tetragonal AgAu2 in I4/mmm (keeping the Au2In lattice) was studied in DFT (PBEsol), where its resistivity times mean free path, ρλ (in the basal plane) equals 10.93 10⁻¹⁶ Ω m² and its resistivity times mean free path, ρλ (along c) equals 9.816 10⁻¹⁶ Ω m².
orthorhombic Cr2NbSi in Ama2 (keeping the Ta2NbSi lattice) was studied in MS-PBEl (remark: doubtful), where its magnetic moment equals 0.26 μB per atom.
monoclinic VTi3Zr4As4 in C2/m was studied in DFT (PBEsol), where its density of states within about 0.4 eV of the Fermi level equals 0.568 states/eV per atom, its shear modulus (Hill average) equals 80.40 GPa, its Young's modulus (Hill average) equals 205.4 GPa, its highest zone-centre vibration of the computed cell equals 354.3 cm⁻¹, its energy of mixing from ZrTiAs and ZrVAs in the I4/mmm structure equals -2.249 meV/atom and its Poisson's ratio (Hill average) equals 0.278.
Within DFT (PBEsol), Mo2SiP in P4mm is found to have a volume of 13.6 Å³ per atom.
Within HSE06 hybrid DFT, Ba2TaSnO6 in P4/mmm (+0.75% uniaxial strain along [110]) (remark: without LO-TO splitting) is found to have a highest zone-center phonon of 643 cm⁻¹.
Rh3Sb in I4/mmm was studied in MS-PBEl, where its density of states within about 0.2 eV of the Fermi level equals 1.373 states/eV per atom and its mean Fermi velocity equals 2.432 10⁵ m/s.
Experiment gives unstrained BP (F-43m) a volume of 11.77 Å³/atom (diffraction). Within r2SCAN meta-GGA, wurtzite BP (+3% uniaxial deformation along [11-20]) is found to have a volume of 11.9 Å³ per atom.
Within r2SCAN meta-GGA, Na2ScO6Br in R-3 (remark: without LO-TO splitting) is found to have a highest zone-center phonon of 765 cm⁻¹.
orthorhombic ZnBaO2 in Cmcm (8 GPa) was studied in B3LYP, where its calculated band gap equals 4.41 eV.
MgCdCu4O6 in Pmm2 was studied in HSE03, where its volume equals 10.9 Å³ per atom.
tetragonal ZnCoRhV in I-4m2 (20 GPa) was studied in HSE06 hybrid DFT, where its density of states within about 0.2 eV of the Fermi level equals 0.319 states/eV per atom and its mean Fermi velocity equals 5.293 10⁵ m/s.
As measured, unstrained AlAs (F-43m) has a volume of 22.67 Å³/atom (diffraction). NiAs-type AlAs in P6_3/mmc ((0001) in-plane biaxial strain of -1.2%) was studied in optB88-vdW, where its volume equals 18.9 Å³ per atom.